Crystal; Symmetry; System; Functional; Result; experiment
Sc₃Cu₂Hg; P4/mmm; -; DFT-LDA; density of states within about 0.2 eV of the Fermi energy 0.781 states/eV per atom; -
Mg₂Co₂Si; P4/mbm; with the lattice vectors of Mg₂Co₂Ge; HSE06 hybrid DFT; density of states within about 0.2 eV of the Fermi energy 0.400 states/eV per atom; -
V2Se; P4/nmm; +2.4% uniaxial strain along [001], other dimensions held; HSE06+D3(BJ); density of states within about 0.2 eV of the Fermi energy 0.471 states/eV per atom; -
Ba₂RuPbS₆; P4/mmm; -; BLYP; "density of states within about 0.2 eV of the Fermi energy 0.718 states/eV per atom; spin polarisation in the vicinity of the Fermi level -24.31 %; highest spin moment of any atom 1.700 μ_B"; -
MnCoGe; P6₃/mmc; -; HSE06 hybrid DFT; "density of states within about 0.2 eV of the Fermi energy 0.293 states/eV per atom; spin polarisation in the vicinity of the Fermi level -17.77 %; highest spin moment of any atom 3.965 μ_B"; ordered moment = 2.4 μB (hexagonal Ni2In-type, for Mn, NMR)
W₈Re; I4/mmm; with the lattice vectors of Nb₈Re; GGA-PBEsol; "density of states within about 0.2 eV of the Fermi energy 0.638 states/eV per atom; Hill-averaged shear modulus GH 118.8 GPa; Young's modulus E in the Hill approximation 301.5 GPa; elastic tensor component C11 383.9 GPa; elastic tensor component C12 133.9 GPa; elastic tensor component C13 131.0 GPa"; -
CaCoNiGe₂; I-4m2; -; HSEsol; "density of states within about 0.2 eV of the Fermi energy 0.361 states/eV per atom; spin polarisation in the vicinity of the Fermi level 9.23 %; highest spin moment of any atom 1.560 μ_B"; -
rock salt HgO; Fm-3m; pressurized to 8 GPa; MS2; "density of states within about 0.2 eV of the Fermi energy 0.366 states/eV per atom; mean carrier speed at the Fermi energy 3.329 10⁵ m/s"; -